First-principles data

Q: What does PBEsol give for cesium hexachlororuthenate(IV) (Fm-3m) (-0.75% strain applied along the [001] axis)?
A: The largest local spin magnetic moment μ_spin is 1.372 Bohr magnetons, the E_strained − E_unstrained is 0.150 meV per atom and the axial stress under uniaxial loading (tensile positive) is -0.096 GPa.

Task: estimate the PBE+U result for double perovskite La2NiRuO6.
Answer: largest local spin magnetic moment μ_spin 1.750 Bohr magnetons

Q: What does PBE+U give for Li2MnF6 (P-3m1)?
A: The largest local spin magnetic moment μ_spin is 3.000 Bohr magnetons.

Task: estimate the PBEsol+D3(BJ) result for CeB6 (Pm-3m).
Answer: largest local spin magnetic moment μ_spin 0.521 Bohr magnetons
When it is measured, the ordered moment is 0.7 μB (CaB6 type, for Ce, 1.3 K).

Task: estimate the PBE result for Cs3CoBr5 (I4/mcm) (ferromagnetic).
Answer: largest local spin magnetic moment μ_spin 2.351 Bohr magnetons

Task: estimate the LDA result for barium manganese arsenide (I4/mmm) (+0.5% equibiaxial strain in (001)).
Answer: largest local spin magnetic moment μ_spin 2.896 Bohr magnetons
Experiment gives unstrained BaMn2As2 (ThCr2Si2 type, I4/mmm) an ordered moment of 3.9 μB (for Mn).

Task: estimate the PBEsol result for potassium chromite (C2/m) (-2% equibiaxial strain in (100)).
Answer: largest local spin magnetic moment μ_spin 2.588 Bohr magnetons, E_strained − E_unstrained 7.482 meV per atom and average in-plane stress (tensile positive) -5.047 GPa

Task: estimate the PBE result for Zr2Cr3Fe (Amm2).
Answer: largest local spin magnetic moment μ_spin 1.060 Bohr magnetons

Q: What does r2SCAN give for MnZrSiO5 (P-1)?
A: The largest local spin magnetic moment μ_spin is 4.540 Bohr magnetons.

Q: What does r2SCAN give for LiCu2NiF7 (C2/c)?
A: The largest local spin magnetic moment μ_spin is 1.750 Bohr magnetons.

Q: What does r2SCAN give for GeCo (Pm-3m) (ferromagnetic (111) planes stacked antiferromagnetically)?
A: The largest local spin magnetic moment μ_spin is 0.000 Bohr magnetons.

Task: estimate the r2SCAN result for Mn11NiO16 (P2).
Answer: largest local spin magnetic moment μ_spin 4.430 Bohr magnetons

Task: estimate the WC result for LiMoP2O8 (P3).
Answer: largest local spin magnetic moment μ_spin 0.830 Bohr magnetons

Task: estimate the PBE result for FeCo2CSn (P4/mmm) (+1.5% equibiaxial strain in (001)).
Answer: largest local spin magnetic moment μ_spin 1.367 Bohr magnetons, E_strained − E_unstrained 6.528 meV per atom and average in-plane stress (tensile positive) 5.709 GPa

Q: What does PBE give for Ni2Ag3Sn2 (Pnma)?
A: The largest local spin magnetic moment μ_spin is 0.000 Bohr magnetons.

Q: What does PBEsol give for Ba2TiVS6 (P-3m1) (+2% equibiaxial strain in (0001))?
A: The largest local spin magnetic moment μ_spin is 0.194 Bohr magnetons.

Task: estimate the PBE result for CsMnCl3 (R-3m) (remark: not the ground state).
Answer: largest local spin magnetic moment μ_spin 4.446 Bohr magnetons

Task: estimate the PW91 result for NaLiTiCoO4 (Cm) (+4.5% shear strain between [001] and [010]).
Answer: largest local spin magnetic moment μ_spin 2.515 Bohr magnetons

Q: What does PBE+D3(BJ) give for VSnS4 (P-3m1) (-2% uniaxial strain along [1-100])?
A: The largest local spin magnetic moment μ_spin is 1.101 Bohr magnetons, the E_strained − E_unstrained is 3.051 meV per atom and the axial stress under uniaxial loading (tensile positive) is -2.461 GPa.

Task: estimate the rSCAN result for Nb3TiO8 (C2/m) (remark: doubtful).
Answer: largest local spin magnetic moment μ_spin 0.545 Bohr magnetons

Task: estimate the HSEsol result for VCr2AlO6 (R3) (+1% equibiaxial strain in (0001)) (remark: not the ground state).
Answer: largest local spin magnetic moment μ_spin 2.513 Bohr magnetons

Task: estimate the PBE+U result for Cd2NiTa2O8 (C2/c).
Answer: largest local spin magnetic moment μ_spin 1.810 Bohr magnetons

Task: estimate the PBE+U result for MgCoNbO4 (P4122).
Answer: largest local spin magnetic moment μ_spin 2.620 Bohr magnetons

Q: What does PBEsol give for GdCuPb (P63/mmc)?
A: The largest local spin magnetic moment μ_spin is 6.963 Bohr magnetons.